Simulation summary

At the PBEsol level, ScY₂GaN₄ (Cmmm) (on the lattice of ScIn2GaN4) shows a calculated band gap of 0.19 eV.
At the PBEsol level, Co₆Al (R3̄) (at 6 GPa) shows a calculated band gap of 0.00 eV.
According to v2-sregTM, K3O4F (I4/mmm) has a calculated band gap of 0.00 eV.
According to LDA, ZrS₂ (R3̄m) has a calculated band gap of 0.40 eV. As measured, ZrS2 (phase not stated) has a band gap of 1.7 eV (bulk).
At the vdW-DF-cx level, CuMoFe2Pt4 (P4/mmm) shows a calculated band gap of 0.00 eV.
According to r2SCAN+D3(BJ)-ATM, Mg2CdY3Cu3 (Amm2) (-2.25% biaxial strain in the (001) plane) has a calculated band gap of 0.00 eV.
At the HISS level, C₅FeO₅ (C2/c) shows a calculated band gap of 5.35 eV.
According to HSE06+D3(BJ), AuAgBr₅ (C2/m) has a calculated band gap of 0.00 eV.
According to r2SCAN, monoclinic La₂Ti₂O₇ has a calculated band gap of 3.31 eV. As measured, La2Ti2O7 (P21) has a band gap of 4.05 eV (layered perovskite, powder, UV-Vis diffuse reflectance).
At the r2SCAN level, Mg₃Y₃RhAgZn (P6̄) shows a calculated band gap of 0.00 eV.
According to vdW-DF-C09, GeHfS₂Te₂ (P3̄m1) has a calculated band gap of 0.00 eV.
According to PBEsol, Ta3W2Mo (Cmmm) (+1% biaxial strain in the (100) plane, other dimensions held) has a calculated band gap of 0.00 eV.
At the r2SCAN+D3(BJ) level, C8H6BrN3O2 (P-1) (at 4 GPa) shows a calculated band gap of 2.58 eV.
According to r2SCAN, Sc₄PAsBi₂ (Cmmm) (P2/m order with 62% unlike pairs) has a calculated band gap of 0.00 eV.
At the optB88-vdW level, Pb₂AlNbO₆ (Fm3̄m) shows a calculated band gap of 2.63 eV.
At the MS2 level, CaAl₂Te₄ (I422) (+3% biaxial strain in the (110) plane) shows a calculated band gap of 1.71 eV.
At the AM05 level, Fe₃Co₂Ni (C2/m) (at 9 GPa) shows a calculated band gap of 0.00 eV.
At the HSE06 level, ZnLuAlSeTe₃ (P1) shows a calculated band gap of 1.74 eV.
At the PBEsol level, Rh₃CuAl₄ (P4/mmm) shows a calculated band gap of 0.00 eV.
At the HSE06 level, YRh₃Si₂ (P6/mmm) shows a calculated band gap of 0.00 eV.
According to HSE06, In4Ta2O11 (P-1) (on the lattice of Bi4Ta2O11) has a calculated band gap of 2.91 eV.
According to PBEsol, SrTa₄O₁₁ (P6₃22) (at 4 GPa) has a calculated band gap of 3.69 eV.
According to r2SCAN+rVV10, Hf₂SnV₂Se₁₀ (P3̄m1) has a calculated band gap of 0.00 eV.
At the r2SCAN level, YTaO₄ (Cmc2₁) (-3% uniaxial strain along [001]) shows a calculated band gap of 4.09 eV. Experimentally, YTaO4 (P2/c) has an optical gap of 5.1 eV (at an unstated temperature, from absorption and luminescence, on a powder).
According to HSE03, Mn₃ZnGe₂ (P6/mmm) (on the lattice of Mn3SnGe2) has a calculated band gap of 0.00 eV.
At the PBEsol level, Sc₃RhCo₂ (I4/mmm) (I4/mmm order with 56% unlike pairs) shows a calculated band gap of 0.00 eV.
At the SCAN0 level, Cs₄K₂SbP (P6̄m2) shows a calculated band gap of 1.40 eV.
According to HSE06, InAl₃P₄ (Amm2) (+1% biaxial strain in the (100) plane) has a calculated band gap of 2.02 eV.
At the GW (G0W0@PBE) level, YCl3 (P63/m) shows a calculated band gap of 6.16 eV.
At the HSE06 level, LaY₃Hf₄O₁₄ (R3̄m) (-1.5% biaxial strain in the (0001) plane) shows a calculated band gap of 5.18 eV.
At the HSE06 level, beta-BeO (+3% biaxial strain in the (100) plane, other dimensions held) shows a calculated band gap of 8.60 eV. Measurements on unstrained BeO (wurtzite, P63mc) find a band gap of 10.5 eV (approximate value).
At the HSE06 level, FeCoMn (Pnma) shows a calculated band gap of 0.00 eV.